PBE predicts that ordered In0.6Al0.4P (R3m, no. 160) (+2.4% biaxial strain in the (0001) plane) has an average electron effective mass of 0.09 m0.
r2SCAN predicts that AlGaInN3 (P3m1, no. 156) (+2.25% biaxial strain in the (0001) plane) has an average electron effective mass of 0.18 m0.
PBEsol gives CuNaS4Y2 (Cmcm, no. 63) an average electron effective mass of 0.78 m0.
PBE gives GeN4OSeSi3 (P1, no. 1) (-1.5% biaxial strain in the (100) plane) an average electron effective mass of 0.71 m0.
PBEsol predicts that FH2La (P6/mmm, no. 191) has an average electron effective mass of 1.64 m0.
PBE gives AlInMgO4 (R3m, no. 160) (+1.5% shear strain between [11-20] and [0001]) an average electron effective mass of 0.30 m0.
LDA gives O6Pb2SnTi (P4/mmm, no. 123) an average electron effective mass of 0.30 m0.
In the lab, InP (P63mc) shows an electron mass of 0.078 m_e (nanostructure, along c, magneto-photoluminescence up to 29 T). PBEsol predicts that wurtzite InP has an average electron effective mass of 0.05 m0.
optB88-vdW gives InLiS2 (R3m, no. 160) an average electron effective mass of 0.18 m0.
PBEsol gives IO4PY4 (C2/m, no. 12) (remark: doubtful: the gap is so narrow that the bands may be inverted) an average electron effective mass of 1.93 m0.
When unstrained SiC (zincblende, F-43m) is measured, the electron mass is 0.31 m_e. GFN1-xTB (tight binding) gives 3C-SiC (F-43m) (-1.2% uniaxial strain along [001]) an average electron effective mass of 0.43 m0.
RPBE predicts that Ge3Li2O12Sc2Si (P1, no. 1) has an average electron effective mass of 0.62 m0.
r2SCAN predicts that Na3As-type Na3Sb has an average electron effective mass of 0.12 m0.
AM05+U predicts that Br2H2K2Sr (P4/mmm, no. 123) has an average electron effective mass of 0.75 m0.
PBEsol predicts that N8Si3Zr3 (C2, no. 5) has an average electron effective mass of 0.65 m0.
PBEsol predicts that GaO3Sc (R32, no. 155) has an average electron effective mass of 0.44 m0.
LDA predicts that ZrTiO4 (Cm) (+1.6% uniaxial strain along [010]) has an average electron effective mass of 4.15 m0.
PBEsol predicts that Br2CaH12O6 (P321, no. 150) has an average electron effective mass of 0.40 m0.
r2SCAN+D3(BJ) gives Cs2F6Si (Fm-3m, no. 225) an average electron effective mass of 0.51 m0.
WC gives Cs2F6Pd (Fm-3m, no. 225) (-1% uniaxial strain along [111]) an average electron effective mass of 3.78 m0.
PBE+D3(BJ) predicts that SnGe3Si2N8 (Pm) (+2.4% uniaxial strain along [100], other dimensions held) has an average electron effective mass of 0.30 m0.
rev-vdW-DF2 predicts that B2InN3 (Fmm2, no. 42) has an average electron effective mass of 0.41 m0.
PBEsol gives BaO2S2SrZn2 (Amm2, no. 38) (-2.25% biaxial strain in the (001) plane, other dimensions held) an average electron effective mass of 0.42 m0.
PBEsol gives a 2D sheet of GaSe an average electron effective mass of 0.14 m0.